DFT results

Task: estimate the HSE12 result for an isolated sheet of In2Po5 (C2/m) (2 layers).
Answer: theoretical electronic band gap 1.33 eV

Task: estimate the PET-OMat-S (machine-learned potential) result for VGe (P213).
Answer: V/N 14.6 Å^3/atom

Task: estimate the GAM result for Pb2TeSe (Pmmm).
Answer: theoretical electronic band gap 0.68 eV
Experimentally, PbSe0.5Te0.5 (alloy, Fm-3m) has a band gap of 0.3 eV (300 K, optical gap).

Q: What does HISS give for a (001)-oriented surface of scheelite-type scandium vanadate (I4_1/a) (5.3 Å film)?
A: The CBM depth below vacuum is 4.21 eV.

Q: What does HISS give for a (010)-oriented surface of AgSn2As3 (Cc) (6.4 Å film)?
A: The ionization potential (IP) is 5.06 eV.

Task: estimate the r²SCAN+SOC result for a Sn-on-Ga substitution in Y4Cu2ZnGa (R-3m) (1 in 4) (remark: doubtful: it includes the strain energy of another functional's geometry).
Answer: energy of substitution -0.24 eV

Task: estimate the HSEsol result for Ba2Ta15O32 (R-3).
Answer: theoretical electronic band gap 0.00 eV

Q: What does HSE06 give for the (10-10) surface of hcp Sn (P63/mmc) (11.7 Å film) (remark: doubtful)?
A: The near-Fermi-level density of states (DOS, window half-width ≈ 0.2 eV) is 0.532 states/eV per atom.

Q: What does r2SCAN give for Ta substituting for Ti in Mg2ZrTiO6 (P4mm) (1 in 4)?
A: The energy of substitution is 1.52 eV.

Q: What does LDA give for an Al-on-Ga substitution (site 2 of 2) in hexagonal gallium(III) sulfide (1 in 12)?
A: The theoretical largest eigenvalue gap in the neighborhood of the Fermi level is 1.543 eV and the theoretical E_gap (HOMO-LUMO) is 1.543 eV.
Measurements on undoped Ga2S3 (α, monoclinic, Cc) find an optical gap of 3.44 eV.

Q: What does HSE06 give for a W-on-Mo substitution (11-fold site) in Mo3Al8 (C2/m) (1 in 9)?
A: The energy of substitution is 0.67 eV.

Task: estimate the PBEsol result for a (100)-oriented surface of Ni8Cu3 (C2/m) (3.8 Å film).
Answer: γ_surf 2.61 J/m2

Q: What does r2SCAN give for a neutral As vacancy defect (site 6 of 6) in InGaAl4As6 (Cm) (36-atom cell)?
A: The average outward breathing displacement of the defect's nearest neighbours is -0.200 angstrom and the largest displacement of a host atom is 0.909 angstrom.

Task: estimate the PBEsol result for a (001)-cut slab of Au2Ga5 (about 10 Å thick (on the ordered crystal's own axes), with Hg for the outermost Au).
Answer: WF 4.21 eV

Q: What does LDA give for GaAl2C (P6_3/mmc)?
A: The near-Fermi-level density of states (DOS, window half-width ≈ 0.2 eV) is 0.193 states/eV per atom.

Task: estimate the WC result for the (110) surface of HfAu2Zn (Fm-3m) (9.2 Å film) (remark: doubtful: it includes the strain energy of another functional's geometry).
Answer: γ_surf 1.48 J/m2

Task: estimate the WC result for a Co-on-Ca substitution in alpha-calcium fluoride (1 in 8).
Answer: net magnetic moment of the simulation cell (spin only) 3 Bohr magnetons and largest atomic spin magnetic moment 2.640 Bohr magnetons

Q: What does rev-vdW-DF2 give for MoOBr3Cl (P1)?
A: The theoretical electronic band gap is 0.63 eV.

Task: estimate the HSE06+D3 result for a sheet of InSbS (C2/m) (2 layers).
Answer: ionization potential (IP) 5.64 eV

Q: What does HSE06 give for Ag5F6 (C2/m)?
A: The near-Fermi-level density of states (DOS, window half-width ≈ 0.4 eV) is 0.284 states/eV per atom.

Q: What does Stillinger-Weber (force field) give for Cd3Zn3Te3SSe2 (Cm)?
A: The V/N is 27.4 Å^3/atom.

Q: What does r2SCAN give for a neutral Si vacancy defect (site 3 of 3) in Sn3Ge2Si3 (P3m1) (32-atom cell)?
A: The average outward breathing displacement of the defect's nearest neighbours is -0.501 angstrom and the largest displacement of a host atom is 1.973 angstrom.

Task: estimate the optPBE-vdW result for the (100) surface of PuOBr (P4/nmm) (10.1 Å film) (remark: doubtful).
Answer: near-Fermi-level density of states (DOS, window half-width ≈ 0.2 eV) 1.634 states/eV per atom and near-EF spin polarization 100 %

Q: What does HSE06 give for a (100)-oriented surface of Cu2GaAsSe4 (I-42m) (8.5 Å film) (remark: doubtful: it includes the strain energy of another functional's geometry)?
A: The γ_surf is 0.47 J/m2.

Task: estimate the MACE-MPA-0 (machine-learned potential) result for SrMgPdGe2 (I-4m2).
Answer: V/N 21.3 Å^3/atom

Task: estimate the PBEsol result for a Nb-on-vanadium substitution (next to 8 Pd and 4 V) in V3Pd5 (Cmmm) (1 in 12).
Answer: energy of substitution -0.07 eV

Task: estimate the HSE06 result for a (10-11)-oriented surface of Ag4Sn2Se5 (R-3m) (3.6 Å film).
Answer: near-Fermi-level density of states (DOS, window half-width ≈ 0.2 eV) 0.482 states/eV per atom

Q: What does HSE12s give for La3Co3Sb (P63/m)?
A: The near-Fermi-level density of states (DOS, window half-width ≈ 0.4 eV) is 0.632 states/eV per atom, the near-EF spin polarization is 5.26 % and the largest atomic spin magnetic moment is 2.436 Bohr magnetons.

Q: What does r2SCAN give for CdHg6SeS6 (Imm2)?
A: The polycrystalline shear modulus in the Voigt-Reuss-Hill approximation is 14.65 GPa, the Young's modulus (Voigt–Reuss–Hill average) is 40.49 GPa, the Voigt-Reuss-Hill Poisson ratio ν_VRH is 0.382, the longitudinal sound speed in the polycrystalline material is 3.280 km s⁻¹, the shear sound speed (polycrystalline) is 1.434 km s⁻¹ and the Debye temperature from elastic constants is 161.8 K.

Task: estimate the TM result for BaLaAl2O6 (Fm-3m).
Answer: near-Fermi-level density of states (DOS, window half-width ≈ 0.4 eV) 0.629 states/eV per atom

Q: What does PET-OMat-S (machine-learned potential) give for CdPbAsSb (Cm)?
A: The V/N is 34.3 Å^3/atom.

Task: estimate the optB88-vdW result for a neutral Ge-on-Pd antisite defect in NbPdGe (P-62m) (27-atom cell).
Answer: near-Fermi-level density of states (DOS, window half-width ≈ 0.4 eV) 0.658 states/eV per atom